| crystal | space group | system | method | remark | calculated band gap [eV] | measured |
|---|---|---|---|---|---|---|
| CuScBr4 | C2/m, No. 12 | - | PBE+D3(BJ) | - | 0.34 | - |
| Na3AlCSe | Ima2, No. 46 | -2% biaxial strain in the (001) plane | PBEsol | - | 0.56 | - |
| WMoS2Se2 | P3m1 | -1% biaxial strain in the (0001) plane | HSE06@PBE | - | 1.19 | WMoS2Se2 (alloy, P63/mmc): optical gap = 1.74 eV (nanostructure, UV-Vis absorbance) |
| YSc2Ga2N5 | Imm2 | on the lattice of YSc2In2N5 | r2SCAN+rVV10+SOC | - | 0.97 | - |
| InSbSeTe2 | - | 2D sheet | HSE06@PBE | - | 1.08 | - |
| Sc2SeTe2 | - | 2D sheet | LDA | - | 0.00 | - |
| Ba3Zr2S7 | I4/mmm, No. 139 | -1.6% biaxial strain in the (001) plane | HSEsol | - | 1.20 | unstrained Ba3Zr2S7 (P42/mnm): band gap = 1.28 eV (single crystal, 295 K, photoluminescence peak) |
| GdBi | Fm-3m | +0.8% biaxial strain in the (111) plane | r2SCAN+D4 | - | 0.00 | - |
| FeSb2 | Pnnm, No. 58 | -2.25% biaxial strain in the (010) plane | PBE | - | 0.00 | unstrained FeSb2 (marcasite, orthorhombic Pnnm): band gap = 0.03 eV (single crystal, four-probe resistivity) |
| ScPbPBr2 | P-6m2 | - | HSE06 | - | 1.70 | - |
| Ga4PN3 | P-43m, No. 215 | at 5 GPa | r2SCANh | - | 0.67 | - |
| WSSe | P-6m2, No. 187 | - | LDA | - | 0.81 | WSSe (P3m1): optical gap = 1.84 eV (film, 1 layer, photoluminescence band centre) |
| Al2GaAs3 | I-4m2, No. 119 | - | LDA | - | 1.25 | - |
| LaInO3 | Pm-3m | - | HSE06@PBE | - | 3.64 | - |
| BN | P-6m2 | +2% biaxial strain in the (0001) plane | GW (G₀W₀@PBE) | - | 5.64 | unstrained BN (P-6m2): optical gap = 6.04 eV (deep-UV cryogenic micro-photoluminescence of the exciton) |
| Sn4SSe3 | Pm | - | PBE | - | 0.60 | Sn4SSe3 (alloy, Pnma): band gap = 0.99 eV (77 K) |
| RuCo3 | Pm-3m, No. 221 | - | PBEsol | - | 0.00 | - |
| Ag2PdO2 | Immm, No. 71 | at 8 GPa | HSEsol | - | 1.18 | - |
| CsKCl2 | R-3m | +1% biaxial strain in the (0001) plane, other dimensions held | PBE0@PBE | - | 7.05 | - |
| Pt5S7Se3 | P3m1 | -0.8% uniaxial strain along [1-100] | rev-vdW-DF2 | doubtful | 0.00 | - |
| TiSe2O6 | P21/c | -3% biaxial strain in the (100) plane | HSE03 | - | 3.70 | - |
| AuAlCl4 | R-3m | - | PBE+D3(BJ) | - | 0.00 | - |
| TiRuIr2O8 | Pmmm, No. 47 | +1% biaxial strain in the (001) plane | PBE | - | 0.00 | - |
| MgZn5Se3Te3 | P3m1 | +2.25% shear strain between [11-20] and [0001] | HSE06@PBE | - | 1.54 | - |